First-principles data

crystal & space group & case & theory & cell volume per atom [Å³/atom] & lab value \\
\hline
zinc-blende AlP & F-43m & -3% biaxial strain in the (110) plane & PET-OMat-S (machine-learned potential) & 20 & - \\
Y3NiB7 & Cmcm & - & PBE & 11 & - \\
NbRu$_2$Ti & Fm-3m, #225 & - & PET-MAD-S 1.6 (machine-learned potential) & 15 & - \\
Mn$_2$BiI & P3m1, #156 & - & PBE+U & 29 & - \\
TaWSi2C4 & P3m1 & -0.8% biaxial strain in the (0001) plane & r2SCAN & 12 & - \\
In4AsN3 & P-43m & - & PBEsol & 18 & - \\
GaN & P6$_3$/mmc, #194 & - & rev-vdW-DF2 & 16 & GaN (P63mc): volume 11.52 Å³/atom (diffraction) \\
β′-TaRu & - & -2% biaxial strain in the (001) plane & LDA & 15 & unstrained TaRu (P4/mmm): volume 15.96 Å³/atom (diffraction) \\
LiCaP & P-62m, #189 & +1% biaxial strain in the (0001) plane & AM05 & 19 & - \\
PbZnTe2 & P-4m2 & - & PET-OMAD-S (machine-learned potential) & 36 & - \\
LaLuO$_3$ & R-3c, #167 & - & PBEsol & 14 & - \\
Hf$_4$CN$_3$ & I4/mmm, #139 & at 8 GPa & r2SCAN & 11 & - \\